Calculations on Zn₅HgS₆ (space group P3m1, trigonal) with AM05 yield a computed direct gap E_g,dir of 1.019 eV.
Calculations on LiBaCl₃ (space group Pm3̄m, cubic) with PBEsol yield a computed direct gap E_g,dir of 4.208 eV.
With PBE0@PBE, we obtain for BaPb₂As₂O₈ (space group P1, triclinic) (+2% biaxial strain in the (010) plane) a computed direct gap E_g,dir of 5.654 eV.
Calculations on ScBN₂ (space group P3m1, trigonal) with LDA yield a computed direct gap E_g,dir of 1.847 eV.
Calculations on ScGe₂SbTe₅ (space group P3m1, trigonal) (+1% uniaxial strain along [11-20]) with GW (G0W0 from PBE) yield a computed direct gap E_g,dir of 0.550 eV.
Calculations on Sn₂GeSeTe₂ (space group P3̄m1, trigonal) (+1.2% shear strain between [0001] and [1-100]) with optB88-vdW yield a computed direct gap E_g,dir of 0.244 eV.
With PBE, we obtain for LaYAl₂O₆ (space group I4̄2m, tetragonal) a computed direct gap E_g,dir of 3.691 eV.
With PBE0@PBE, we obtain for Y₂O₃ (yttrium(III) oxide) (space group P2₁/m, monoclinic) a computed direct gap E_g,dir of 5.286 eV. When Y2O3 (Ia-3) is measured, the optical gap is 5.61 eV (polycrystal, Tauc analysis of the UV absorption edge).
Calculations on AgZn₂InSe₄ (space group I4̄2m, tetragonal) with HSE06@PBE yield a computed direct gap E_g,dir of 1.418 eV.
Calculations on BaCd₂CSe (space group P3m1, trigonal) (+1% biaxial strain in the (0001) plane) with LDA yield a computed direct gap E_g,dir of 0.163 eV.
With LDA, we obtain for ScCl3 (space group R-3) (+4.5% biaxial strain in the (0001) plane, other dimensions held) a computed direct gap E_g,dir of 3.696 eV.
Calculations on In2GaAlSbAs3 (space group Pmm2) (-1% uniaxial strain along [010]) with vdW-DF-cx yield a computed direct gap E_g,dir of 0.202 eV.
Calculations on Li5PO (space group F-43m) with PBE+D3 yield a computed direct gap E_g,dir of 0.744 eV.
Calculations on delta-HAlO₂ (space group Pmn2₁, orthorhombic) with r²SCAN yield a computed direct gap E_g,dir of 6.866 eV.
With mBJ, we obtain for MgCdZn₂O₄ (space group Pm, monoclinic) a computed direct gap E_g,dir of 2.528 eV.
Calculations on BaSrHfSnO6 (space group F-43m) with HSE06 yield a computed direct gap E_g,dir of 5.857 eV.
Calculations on a sheet of Ga6Se5S with PBE0@PBE yield a computed direct gap E_g,dir of 3.921 eV.
Calculations on Si (silicon) (at 1.5 GPa) with PBE0 yield a computed direct gap E_g,dir of 4.030 eV. Experimentally, Si (diamond, Fd-3m) at ambient pressure has a smallest direct gap of 3.4 eV (approximate).
Calculations on HfPtSi (space group F4̄3m, cubic) (+3% uniaxial strain along [001], other dimensions held) with PBEsol yield a computed direct gap E_g,dir of 1.837 eV.
Calculations on AlGaPAs (space group Pmc21) (at 2 GPa) with GW (G0W0 from PBE) yield a computed direct gap E_g,dir of 2.034 eV.
With PBE, we obtain for SrIn₂P₂ (space group P6₃/mmc, hexagonal) (+3% uniaxial strain along [0001]) a computed direct gap E_g,dir of 0.527 eV.
With HSE06@PBE, we obtain for GaInO₃ (space group R3̄c, rhombohedral) a computed direct gap E_g,dir of 2.714 eV. Experiment gives GaInO3 (β-Ga2O3 type, C2/m) a band gap of 3.3 eV (approximate).
With PBE+D3(BJ), we obtain for Bi3SbSTe5 (space group P1) (remark: doubtful: it relaxed to a cell whose proportions differ from the given one's by over 8%) a computed direct gap E_g,dir of 0.128 eV.
Calculations on BaCaYNbO₆ (space group F4̄3m, cubic) with HSE06@PBE yield a computed direct gap E_g,dir of 4.851 eV.
With HSE06@PBE, we obtain for W₃MoO₁₂ (space group Pmm2, orthorhombic) (+1.5% uniaxial strain along [001]) a computed direct gap E_g,dir of 2.007 eV.
Calculations on Sc₂InGaO₆ (space group P3̄m1, trigonal) with PBEsol yield a computed direct gap E_g,dir of 2.122 eV.
With HSE06, we obtain for Sc₈AlInN₁₀ (space group R3̄m, rhombohedral) a computed direct gap E_g,dir of 2.366 eV.
With HSE06@PBE, we obtain for CdSO3 (space group P21/m) (on the lattice of PbSO3) a computed direct gap E_g,dir of 3.627 eV.
Calculations on Ca₂TiPbO₆ (space group Fm3̄m, cubic) with HSE06 yield a computed direct gap E_g,dir of 3.768 eV.
Calculations on a 2D sheet of WSe₂ (tungsten diselenide) with WC yield a computed direct gap E_g,dir of 1.700 eV.
With PBEsol, we obtain for Rb₂PbCdCl₆ (space group P4/mmm, tetragonal) (at 4.5 GPa) a computed direct gap E_g,dir of 1.770 eV.
Calculations on Al₂S₃ (aluminium sulphide) (space group R3̄c, rhombohedral) (+1.5% biaxial strain in the (0001) plane) with PBEsol yield a computed direct gap E_g,dir of 2.860 eV. Experiment gives unstrained Al2S3 (α, P61) a band gap of 4.1 eV (300 K).